First-principles data

When CaGaN (space group #129) is calculated with LDA, the average DOS within approximately ±0.4 eV of the Fermi level is 0.164 states/eV per atom. When the (11-20) facet of ScAlSb2 (space group #160) (slab thickness = 4.5 Å) is calculated with PBE (remark: doubtful: the cells may differ in a second way, such as a distortion that only some of them made, so their differences needn't come from the stated change), the specific surface energy is 0.36 J/m^2. When the (11-20) facet of InBAs2 (space group #156) (slab thickness = 7.5 Å) is calculated with MACE-MPA-0 (machine-learned potential), the specific surface energy is -0.02 J/m^2. We ran GFN1-xTB (tight binding) on the point defect Mo_Nb^{×} in NbMoS2Se2 (space group #187) (calculated in a cell of 24 atoms) (remark: doubtful: it relaxed to a cell whose proportions differ from the given one's by over 8%) and found that its average DOS within approximately ±0.4 eV of the Fermi level is 0.617 states/eV per atom. We ran PBE on a thin film exposing the (001) face of AuGa (about 13 Å thick, with aluminum in place of the outermost gallium) and found that its average nearest-neighbor distance ⟨dNN⟩ is 2.628 Å, its vertical height h between the lowest and highest atoms is 11.17 Å and its distance from a substituent to the closest unsubstituted atom of the slab is 2.569 Å. When the (001) facet of C49 titanium disilicide (slab thickness = 8.9 Å) is calculated with PBEsol, the specific surface energy is 1.85 J/m^2. We ran PET-MAD-S 1.6 (machine-learned potential) on the (110) facet of silicon diselenide (space group #122) (slab thickness = 6.3 Å) and found that its specific surface energy is 0.54 J/m^2. When the (110) facet of LuReNiAl (space group #216) (slab thickness = 4.4 Å) is calculated with PBEsol, the average nearest-neighbor distance ⟨dNN⟩ is 2.534 Å, the film thickness (nucleus to nucleus) is 3.369 Å and the minimum interatomic distance is 2.489 Å. When a neutral Te vacancy (next to 3 Ti) in a sheet of TiZrPTe2 (35-atom cell) is calculated with PBEsol (remark: doubtful), the work function φ is 4.95 eV. We ran SCAN on HfSc5FeSb2 (space group Amm2) and found that its V/N is 21.3 A^3/atom. We ran LDA on the (010) facet of ordered PbZr0.5Ti0.5O3 (space group #38) (slab thickness = 12.0 Å) and found that its calculated minimum vertical band gap is 2.292 eV. We ran PBE on a neutral Ga vacancy (next to 3 As and 1 P) in CuPt-ordered Ga2PAs (space group R3m) (28-atom cell) and found that its avg. 1NN radial relaxation around the defect (+ outward, − inward) is -0.268 Å and its maximum host-atom displacement is 0.328 Å. When BaSrH3NSe6 (space group P-62c) is calculated with LAK (remark: doubtful: it includes the strain energy of another functional's geometry), the E_f is -0.58 eV/atom. When bulk B (phase not stated) is measured, the band gap is 1.55 eV (298 K). When the (0001) facet of alpha-boron (space group #166) (slab thickness = 8.3 Å) is calculated with r2SCAN, the calculated VBM–CBM gap is 0.00 eV. Experimentally, PbTe (Fm-3m) has a shear modulus of 22.6 GPa, a Young's modulus of 58 GPa, a C11 of 107.2 GPa (single crystal, 298 K, adiabatic), a C12 of 7 GPa (single crystal, 300 K), a C44 of 13.43 GPa (rock salt, 300 K) and a Poisson's ratio of 0.256 (isotropic average of measured elastic constants). When rock-salt lead telluride (space group #225) is calculated with LDA, the Voigt–Reuss–Hill shear modulus is 31.12 GPa, the polycrystalline Young's modulus (Hill) is 77.01 GPa, the elastic stiffness constant C11 is 138.3 GPa, the elastic stiffness constant C12 is 4.18 GPa, the elastic stiffness constant C44 is 17.53 GPa and the Poisson's ratio (Voigt–Reuss–Hill average) is 0.237. We ran LDA on the point defect V_Cd^{×} in ordered Cd0.5Zn0.5O (space group #8) (biaxially strained by +3% in the (10-10) plane (ordered-cell indices), supercell of 36 atoms, chemical potentials of the pure elements) (remark: doubtful: it includes the strain energy of another functional's geometry) and found that its energy of formation is 5.42 eV. We ran PBEsol on the point defect H_i^{×} in ordered Sn0.25Ge0.125Si0.625 (space group #25) (pure-element reservoirs, 32-atom supercell) and found that its energy of formation is 1.23 eV. We ran PET-MAD-S 1.6 (machine-learned potential) on the point defect Cl_C (next to 4 Ti and 2 W) in WTi5C6 (space group #2) (1/18 substitution) and found that its substitutional energy is 0.98 eV. When the (111) surface of L12 NbCo3 (space group Pm-3m) (6.2 Å film) is calculated with PBE, the average DOS within approximately ±0.2 eV of the Fermi level is 1.735 states/eV per atom. When Co3NiGeSi3 (space group #6) is calculated with PBEsol, the V/N is 11.8 A^3/atom. We ran SevenNet-0 (machine-learned potential) on BePdF6 (space group #148) and found that its Voigt–Reuss–Hill shear modulus is 29.82 GPa, its polycrystalline Young's modulus (Hill) is 74.91 GPa, its elastic stiffness constant C11 is 84.57 GPa, its elastic stiffness constant C12 is 10.30 GPa, its elastic stiffness constant C13 is 43.72 GPa and its elastic stiffness constant C33 is 130.8 GPa. We ran rVV10 on the (11-20) facet of InGaAlAs3 (space group #156) (slab thickness = 8.3 Å) and found that its calculated VBM–CBM gap is 1.12 eV. When W3Si4Ge2 (space group Fmm2) is calculated with PBE, the V/N is 14.3 A^3/atom. We ran PBEsol on the (010) facet of bismuth selenoiodide (space group #62) (slab thickness = 4.2 Å) (remark: doubtful: it includes the strain energy of another functional's geometry) and found that its specific surface energy is 0.24 J/m^2. We ran AM05 on the point defect Re_Cr in chromium disilicide (space group #139) (1/9 substitution) (remark: doubtful: it includes the strain energy of another functional's geometry) and found that its substitutional energy is 0.27 eV. We ran r2SCAN on the (11-20) facet of ordered Sn0.25Si0.75 (space group #156) (H-capped slab of thickness 10.0 Å) and found that its EA is 3.33 eV. We ran LDA on a neutral Sb interstitial in InGa5P5Sb (space group P3m1) (36-atom cell) and found that its maximum host-atom displacement is 0.839 Å. We ran LDA on a freestanding sheet of Sb2Se2Te (space group #160) (2L) and found that its calculated VBM–CBM gap is 0.31 eV. When ordered Zn0.25Cd0.75Ge0.5Si0.5O3 (space group #1) is calculated with HSE06, the calculated VBM–CBM gap is 3.88 eV. When the (100) facet of ordered Zr0.5Ti0.5O2 (space group #31) (slab thickness = 5.8 Å) is calculated with HSE03, the ionization energy is 8.48 eV. When the point defect V_Cd^{×} in H2CdO2 (space group #164) (pure-element reservoirs, 30-atom supercell) is calculated with r2SCAN+D3(BJ), the energy of formation is 6.26 eV. We ran MACE-MPA-0 (machine-learned potential) on the (010) surface of PtCu2 (space group P21/m) (4.0 Å film) and found that its specific surface energy is 1.69 J/m^2.